Q: What does HSE06 give for AgBi2S3Br [P21/m] (+1.2% uniaxial strain along [100]) (remark: doubtful: the step to a band edge, which was taken from another method's bands, may not hold here)?
A: The calculated band gap is 1.3 eV.

Q: What does HSE06 give for an isolated sheet of HfS3 (+0.8% biaxial strain in its plane)?
A: The calculated band gap is 2.0 eV.

Q: What does HSEsol give for ordered Hf0.25Ti0.25Zr0.5O2 [I-42m]?
A: The calculated band gap is 5.0 eV.

Task: estimate the rVV10 result for ordered W0.5Mo0.5SeTe [P-6m2] (+1.5% uniaxial strain along [1-100]).
Answer: calculated band gap 0.6 eV

Task: estimate the WC result for Au5CuSn6 [P-3m1].
Answer: calculated band gap 0.0 eV

Q: What does PBEsol give for antifluorite GeMg2 [Fm-3m]?
A: The calculated band gap is 0.3 eV.
When GeMg2 (Fm-3m) is measured, the band gap is 0.74 eV (extrapolated to 0 K).

Task: estimate the PBE+D3(BJ) result for ordered In0.5Ga0.5Se0.75Te0.25 [Cm].
Answer: calculated band gap 0.3 eV

Q: What does PBE give for MnFe4Co2Ni3 [P4mm]?
A: The calculated band gap is 0.0 eV.

Q: What does HSE06@PBE give for cubic O3Y2 [Ia-3] (-1% biaxial strain in the (001) plane)?
A: The calculated band gap is 5.8 eV.
Measurements on unstrained O3Y2 (Ia-3) find a band gap of 5.6 eV (approximate).

Q: What does PBE+D3(BJ) give for zinc-blende CdS [F-43m]?
A: The calculated band gap is 1.0 eV.
Experimentally, it has a band gap of 2.4 eV (sphalerite).

Task: estimate the PBE+SOC result for rock-salt CHf [Fm-3m] (-2% uniaxial strain along [001]).
Answer: calculated band gap 0.0 eV

Task: estimate the PBEsol result for AlB4CdIr4 [C2/m].
Answer: calculated band gap 0.0 eV